Computed values

Within r2SCAN, Ba2RuOF6 (space group Cc) is found to have a shear modulus G of 33.0 GPa, a modulus of elasticity in tension of 84.8 GPa, a ν of 0.28, a density of 5.41 g/cc, a bulk modulus of 61.5 GPa and a universal anisotropic index of 1.2.
RhBaGe (space group P4/nmm) was studied in r2SCAN+rVV10, where its hyperbolic window width equals 0.00 eV and its mean imaginary dielectric constant ε₂ due to interband transitions at wavelengths of 800 to 2500 nm equals 21.
Ca3ThPu2N6 (space group C2/m) was studied in r2SCAN, where its total magnetic moment per atom equals 0.67 μ_B/atom.
V4BaO9 (space group P2/c) was studied in r2SCAN+U, where its electron density-of-states effective mass equals 16 m0, its effective density of states in the conduction band at 300 K equals 1.6e+21 cm^-3, its energy separation to the next conduction band of the same spin equals 0.00 eV, its mh* equals 3.6 m0, its hole DOS mass mdh equals 5.3 m0 and its 300 K effective density of valence-band states NV equals 3e+20 cm^-3.
Within HSE06, AgBiS2 (silver bismuth disulfide) (space group R-3m) is found to have a calculated band gap of 1.92 eV. Experimentally, AgBiS2 (alloy, Fm-3m) has a band gap of 0.98 eV (295 K, UV-Vis-NIR absorption).
Within r2SCAN, Cu3MgLa3 (space group Cmcm) is found to have a hyperbolic window width of 0.00 eV and a mean imaginary dielectric constant ε₂ due to interband transitions at wavelengths of 800 to 2500 nm of 50.
Within r2SCAN shifted to the HSE06 gap, GaMgYS4 (space group Imma) is found to have a na(589 nm) of 2.54, a refractive index nb at 589 nm of 2.47 and a refractive index along the c axis at 589 nm of 2.48.
Within r2SCAN, RbClO2 (space group Cmcm) is found to have a main component Vzz of the EFG tensor at Rb of 2.04 ×10²¹ V/m², an asymmetry parameter of the electric field gradient at Rb of 0.87, an absolute value of the nuclear quadrupole coupling constant of rubidium of 6.60 MHz, a Rb NQR frequency ν_NQR (highest line) of 3.69 MHz, a main component Vzz of the EFG tensor at Cl of -49.5 ×10²¹ V/m² and an asymmetry parameter of the electric field gradient at Cl of 0.49.
SnLa2O5 (space group Pbam) was studied in r2SCAN, where its calculated minimum vertical gap between the valence and conduction bands equals 2.85 eV and its calculated Eg (with SOC) equals 2.83 eV.
Within r2SCAN, Ga16Mg13 (space group I-43m) is found to have a reflectivity (450 nm) of 83 %, a reflectivity (550 nm) of 82 %, a reflectivity (633 nm) of 82 % and a reflectivity (650 nm) of 82 %.
AlFeMgO4 (space group Imma) was studied in r2SCAN+U, where its mean Bader charge on magnesium atoms equals 1.75 e, its mean Bader charge on iron atoms equals 1.86 e, its mean Bader charge on aluminum atoms equals 2.58 e and its mean Bader charge on oxygen atoms equals -1.55 e.
Mg7Ba6 (space group R-3m) was studied in r2SCAN, where its formation energy per atom equals -0.02 eV atom⁻¹.
Within r2SCAN, Ca2CuRhO6 (space group P21/c) is found to have a μ0M of 0.42 T and a P(EF) of -100 %.
CoSc7Cl12 (space group R-3) was studied in r2SCAN, where its B/G ratio equals 1.44, its P-wave velocity VP equals 4.42 km/s, its transverse sound velocity equals 2.66 km/s, its mean sound speed equals 2.94 km/s, its θ_Debye equals 306 K and its κph,min equals 0.66 W/m·K.
Sr3Zn4Sn2 (space group C2/m) was studied in r2SCAN, where its formation energy per atom equals -0.48 eV atom⁻¹.
Sc4SbN3 (space group P63/mmc) was studied in r2SCAN, where its Sc–N nearest-neighbor distance equals 2.18 angstrom and its Sc–Sb nearest-neighbor distance equals 3.01 angstrom.